Simulation summary

In experiments on WP2 (Cmc21), the band gap is 0 eV (a metal, no gap). We ran DFT-HSE06 on orthorhombic tungsten diphosphide and found that its theoretical band gap is 0.0 eV. We ran DFT-PBEsol on Ti2MgC(11-20) surface [R-3m] (film 7.7 angstroms in thickness) and found that its work function is 3.4 eV. In the lab, ReO3 (Pm-3m) shows a work function of 6.75 eV (film, polycrystalline). When rhenium trioxide(10-10) surface [P6/mmm] (film 12.3 angstroms in thickness) is calculated with HSE12s+SOC (remark: doubtful), the work function is 7.2 eV. We ran DFT-PBEsol on AlAuS2(101) surface [P4_2/m] (film 12.5 angstroms in thickness) and found that its ionisation energy is 6.3 eV. When a Li dopant on a Zr site (Li_Zr) in c-zirconium(IV) nitride (on 1 of 12 sublattice sites) is calculated with WC (remark: doubtful), the net magnetic moment of the simulation cell (spin only) is 0.259 Bohr magnetons and the largest on-site spin moment is 0.043 Bohr magnetons. We ran PET-OMat-S (machine-learned potential) on Sc4Ni6SiGe [P-3m1] and found that its v_t (polycrystal) is 3.376 km/s and its θ_D from elastic constants is 463.8 K. When the neutral Sb self-interstitial (Sb_i) in CaSb3 [C2/m] (calculated in a cell of 32 atoms) is calculated with rMS-RPBEl, the DOS within ~0.4 eV of E_F is 0.297 states/eV per atom. We ran DFT-r2SCAN on Pt6Y2Si(0001) surface [R-3m] (film 5.8 angstroms in thickness) and found that its DOS within ~0.2 eV of E_F is 0.542 states/eV per atom. When Y2CuAs2 [P63/mmc] is calculated with r2SCAN+SOC, the DOS within ~0.4 eV of E_F is 0.302 states/eV per atom. When CoBaSi(100) surface [P4/nmm] (film 7.8 angstroms in thickness) is calculated with GAM, the DOS within ~0.2 eV of E_F is 0.782 states/eV per atom, the spin polarization ratio near the Fermi energy is 22.93 % and the largest on-site spin moment is 0.110 Bohr magnetons. When Sc3Ga5N8 [I-4m2] is calculated with DFT-PBEsol, the isotropic Poisson ratio (VRH) is 0.336, the aggregate compressional wave velocity V_P is 7.052 km/s, the v_t (polycrystal) is 3.503 km/s and the θ_D from elastic constants is 505.1 K. When a Sn dopant on a Zr site (Sn_Zr) (6-fold site) in AlZr3N2 [P6_3/mmc] (on 1 of 24 sublattice sites) is calculated with DFT-HSE06 (remark: doubtful: the cell's symmetry or starting geometry may have kept it from a lower structure), the DOS within ~0.4 eV of E_F is 0.360 states/eV per atom.